[DFT (PBEsol)] ScBi2FeO6 (scandium bismuth iron oxide) in #146, +1.5% uniaxial strain along [0001] (remark: not the ground state): unit-cell parameter a = 5.627 Å, lattice constant c = 14.28 Å, ρ = 7.821 g/cm^3, mean nearest-neighbour (NN) spacing = 2.053 Å, distance from iron to the closest atom in its first coordination shell = 1.950 Å, maximum first-shell Fe–neighbour separation r_max = 2.157 Å
[DFT (PBEsol)] Ti3VO8 in C2/m, +1.5% uniaxial strain along [010]: unit-cell parameter a = 9.096 Å, unit-cell parameter b = 5.910 Å, lattice constant c = 4.544 Å, ρ = 4.386 g/cm^3, mean nearest-neighbour (NN) spacing = 1.926 Å, distance from titanium to the closest atom in its first coordination shell = 1.937 Å
[DFT (PBEsol)] In3Al2GaSe4Te2, sheet, +3% uniaxial strain along a shortest lattice vector: unit-cell parameter a = 4.084 Å, unit-cell parameter b = 20.33 Å, mean nearest-neighbour (NN) spacing = 2.532 Å, thickness between the outermost atoms = 5.519 Å, distance from gallium to the closest atom in its first coordination shell = 2.434 Å, maximum first-shell Ga–neighbour separation r_max = 2.608 Å
[DFT (PBEsol)] Pb2O3 (lead oxide) in #63, -2% uniaxial strain along [100]: unit-cell parameter a = 3.284 Å, unit-cell parameter b = 11.15 Å, lattice constant c = 8.188 Å, ρ = 10.25 g/cm^3, mean nearest-neighbour (NN) spacing = 2.238 Å, distance from lead to the closest atom in its first coordination shell = 2.199 Å; vs experiment: unstrained Pb2O3 (P21/c): density 10.05 g/cm³ (298 K)
[PBE+U] K2NaGdCl6 (potassium sodium gadolinium chloride) in #225: unit-cell parameter a = 10.79 Å
[DFT (PBEsol)] InGaO3 (indium gallium oxide) in #155, -0.5% biaxial strain in the (0001) plane: unit-cell parameter a = 5.257 Å, lattice constant c = 13.98 Å, ρ = 6.923 g/cm^3, mean nearest-neighbour (NN) spacing = 2.027 Å, distance from oxygen to the closest atom in its first coordination shell = 1.976 Å, maximum first-shell O–neighbour separation r_max = 2.086 Å
[DFT (PBEsol)] SeMoO6 in #123, at 7.5 GPa: unit-cell parameter a = 3.684 Å, lattice constant c = 7.268 Å, ρ = 4.561 g/cm^3, mean nearest-neighbour (NN) spacing = 1.814 Å
[DFT (PBE)] Nb4V2Ge5 (niobium vanadium germanide) in #72: unit-cell parameter a = 8.017 Å, unit-cell parameter b = 16.96 Å, lattice constant c = 5.139 Å
[DFT (PBE)] intermetallic Hf2Ni2Sn in #127: unit-cell parameter a = 7.081 Å, lattice constant c = 3.388 Å, ρ = 11.59 g/cm^3, mean nearest-neighbour (NN) spacing = 2.641 Å, distance from nickel to the closest atom in its first coordination shell = 2.519 Å, maximum first-shell Ni–neighbour separation r_max = 2.795 Å
[PBE+D3(BJ)] NbWSe4 in P-6m2, -2.4% biaxial strain in the (0001) plane: unit-cell parameter a = 3.268 Å, lattice constant c = 12.77 Å, ρ = 8.335 g/cm^3, mean nearest-neighbour (NN) spacing = 2.549 Å, distance from tungsten to the closest atom in its first coordination shell = 2.532 Å, maximum first-shell W–neighbour separation r_max = 2.532 Å
[DFT (PBEsol)] CaPd2As2 (calcium palladium arsenide) in #139, +3% biaxial strain in the (001) plane: unit-cell parameter a = 4.409 Å, lattice constant c = 9.816 Å, ρ = 7.010 g/cm^3, mean nearest-neighbour (NN) spacing = 2.657 Å, distance from calcium to the closest atom in its first coordination shell = 3.299 Å, maximum first-shell Ca–neighbour separation r_max = 3.354 Å; vs experiment: unstrained CaPd2As2 (ThCr2Si2-type, collapsed tetragonal, I4/mmm): a = 4.282, c = 10.088 Å (powder XRD)
[PBE+D3(BJ)] ReMoS2Te2 in #187: unit-cell parameter a = 3.374 Å, lattice constant c = 12.64 Å, ρ = 8.011 g/cm^3, mean nearest-neighbour (NN) spacing = 2.553 Å
[DFT (PBE)] intermetallic Ni3Fe in #187: unit-cell parameter a = 2.499 Å, lattice constant c = 8.187 Å, ρ = 8.696 g/cm^3, mean nearest-neighbour (NN) spacing = 2.498 Å
[DFT (PBEsol)] Mn3Co3GaGe (manganese cobalt gallium germanide) in #99, -2% uniaxial strain along [001]: unit-cell parameter a = 3.844 Å, lattice constant c = 6.158 Å, ρ = 8.833 g/cm^3, mean nearest-neighbour (NN) spacing = 2.425 Å, distance from cobalt to the closest atom in its first coordination shell = 2.415 Å, maximum first-shell Co–neighbour separation r_max = 2.721 Å
[DFT (PBE)] intermetallic Ag2CoAl in #225: unit-cell parameter a = 6.237 Å, ρ = 8.256 g/cm^3, mean nearest-neighbour (NN) spacing = 2.701 Å
[DFT (PBEsol)] intermetallic Cu6Ir3Pt in #187, -2.4% biaxial strain in the (0001) plane: unit-cell parameter a = 2.584 Å, lattice constant c = 21.61 Å, ρ = 15.32 g/cm^3, mean nearest-neighbour (NN) spacing = 2.542 Å, distance from copper to the closest atom in its first coordination shell = 2.514 Å, maximum first-shell Cu–neighbour separation r_max = 2.649 Å
[DFT (PBEsol)] tetragonal TiBaO3 in #99, +0.5% uniaxial strain along [001]: unit-cell parameter a = 3.963 Å, lattice constant c = 4.090 Å, ρ = 6.027 g/cm^3, mean nearest-neighbour (NN) spacing = 2.087 Å, distance from barium to the closest atom in its first coordination shell = 2.789 Å, maximum first-shell Ba–neighbour separation r_max = 2.907 Å; vs experiment: unstrained TiBaO3 (P4mm): density 6.017 g/cm³; unstrained TiBaO3 (tetragonal perovskite, P4mm): a = 3.996, c = 4.032 Å (300 K, powder XRD)
[DFT (PBEsol)] huebnerite WMnO4, spins alternating (001) planes: unit-cell parameter a = 4.715 Å, unit-cell parameter b = 5.694 Å, lattice constant c = 4.978 Å, ρ = 7.524 g/cm^3, mean nearest-neighbour (NN) spacing = 1.899 Å; vs experiment: WMnO4 (P2/c): a = 4.83, b = 5.76, c = 4.994 Å (X-ray diffraction, on the paper's own axes); WMnO4 (huebnerite, P2/c): density 7.2 g/cm³ (mineral, from specific gravity)
[DFT (PBE)] fcc Fe in #225: unit-cell parameter a = 3.498 Å, ρ = 8.669 g/cm^3, mean nearest-neighbour (NN) spacing = 2.473 Å; vs experiment: a = 3.6 Å (γ (fcc)), density 7.65 g/cm³ (γ, fcc, high-temperature phase)
[DFT (PBE)] PtSnS2Se2, two-dimensional (2D) nanosheet: unit-cell parameter a = 3.714 Å, unit-cell parameter b = 6.411 Å, mean nearest-neighbour (NN) spacing = 2.492 Å, thickness between the outermost atoms = 3.125 Å, distance from tin to the closest atom in its first coordination shell = 2.591 Å, maximum first-shell Sn–neighbour separation r_max = 2.706 Å
[DFT (PBEsol)] RuCoSi4 in R-3m, at 2.5 GPa: unit-cell parameter a = 3.723 Å, lattice constant c = 20.15 Å, ρ = 5.610 g/cm^3, mean nearest-neighbour (NN) spacing = 2.293 Å
[DFT (PBEsol)] Li4YTaO6 (lithium yttrium tantalum oxide) in #5, +1.6% uniaxial strain along [100]: unit-cell parameter a = 5.369 Å, unit-cell parameter b = 9.112 Å, lattice constant c = 5.400 Å, ρ = 5.325 g/cm^3, mean nearest-neighbour (NN) spacing = 2.043 Å, distance from oxygen to the closest atom in its first coordination shell = 1.984 Å
[DFT (PBEsol)] TiSn3S8 (titanium tin sulfide) in #166: unit-cell parameter a = 7.314 Å, lattice constant c = 17.22 Å, ρ = 4.124 g/cm^3, mean nearest-neighbour (NN) spacing = 2.497 Å, distance from titanium to the closest atom in its first coordination shell = 2.449 Å, maximum first-shell Ti–neighbour separation r_max = 2.449 Å
[PBE+U] CsScCoF6 (cesium scandium cobalt fluoride) in #74: unit-cell parameter a = 7.513 Å, unit-cell parameter b = 7.725 Å, lattice constant c = 10.88 Å
[DFT (PBEsol)] Ti3Pd3GeSi2 in P-62m, at 12 GPa: unit-cell parameter a = 6.296 Å, lattice constant c = 3.657 Å, ρ = 7.824 g/cm^3, mean nearest-neighbour (NN) spacing = 2.457 Å, avg. NN distance at the Pd site (12 neighbors) = 2.712 Å
[DFT (r2SCAN)] PtHfSe2Te2 in #10, at 3 GPa: unit-cell parameter a = 6.333 Å, unit-cell parameter b = 3.821 Å, lattice constant c = 6.062 Å, ρ = 8.907 g/cm^3, mean nearest-neighbour (NN) spacing = 2.629 Å, distance from platinum to the closest atom in its first coordination shell = 2.538 Å
[PBE+D3(BJ)] NbTaS3Se in #156, +0.8% biaxial strain in the (0001) plane: unit-cell parameter a = 3.358 Å, lattice constant c = 12.07 Å, ρ = 6.325 g/cm^3, mean nearest-neighbour (NN) spacing = 2.493 Å, distance from tantalum to the closest atom in its first coordination shell = 2.462 Å, maximum first-shell Ta–neighbour separation r_max = 2.602 Å
[DFT (PBE)] intermetallic Hf3Nb4 in #42, -0.5% uniaxial strain along [010]: unit-cell parameter a = 3.371 Å, unit-cell parameter b = 4.937 Å, lattice constant c = 33.21 Å, ρ = 10.90 g/cm^3, mean nearest-neighbour (NN) spacing = 2.838 Å, distance from niobium to the closest atom in its first coordination shell = 2.746 Å
[DFT (PBE)] ordered Sn0.75Si0.25O2 in #65, +2% uniaxial strain along [001]: unit-cell parameter a = 6.551 Å, unit-cell parameter b = 6.587 Å, lattice constant c = 6.354 Å, ρ = 6.204 g/cm^3, mean nearest-neighbour (NN) spacing = 1.932 Å, distance from oxygen to the closest atom in its first coordination shell = 1.844 Å
[DFT (PBEsol)] Pb3S2Se in #71, -0.75% uniaxial strain along [100]: unit-cell parameter a = 4.186 Å, unit-cell parameter b = 5.980 Å, lattice constant c = 12.72 Å, ρ = 7.975 g/cm^3, mean nearest-neighbour (NN) spacing = 2.952 Å, distance from lead to the closest atom in its first coordination shell = 2.939 Å
[DFT (PBEsol)] La4O3S3 in #10, at 6 GPa: unit-cell parameter a = 6.387 Å, unit-cell parameter b = 3.853 Å, lattice constant c = 8.045 Å, ρ = 5.909 g/cm^3, mean nearest-neighbour (NN) spacing = 2.499 Å, distance from sulfur to the closest atom in its first coordination shell = 2.660 Å
[DFT (PBEsol)] ZnV2O6 (zinc vanadium oxide) in #5 (remark: doubtful): unit-cell parameter a = 9.896 Å, maximum first-shell Zn–neighbour separation r_max = 1.954 Å